Simulation summary

W3Si2Ge4 (C2); DFT (r2SCAN); density: 11.45 g/cm³; average distance from each atom to its closest neighbor: 2.607 angstrom; lattice parameter a: 4.732 angstrom; lattice constant b: 8.187 angstrom; lattice constant c: 6.726 angstrom; ∠(a, c) of the conventional cell: 90.27 degrees
F4Ge (I-43m), P = 6 GPa; MACE-MPA-0+D3(BJ) (machine-learned potential); average volume per atom: 13.6 Å3/atom; vs measured: F4Ge (I-43m) at ambient pressure: volume = 16.50 Å³/atom (diffraction)
GaMg3Sr2 (R-3m); optB86b-vdW; electronic DOS in a window of about ±0.4 eV centered on the Fermi energy: 0.683 states/eV per atom
InNaTe2 (R-3m); DFT (PBEsol); compression modulus: 32 GPa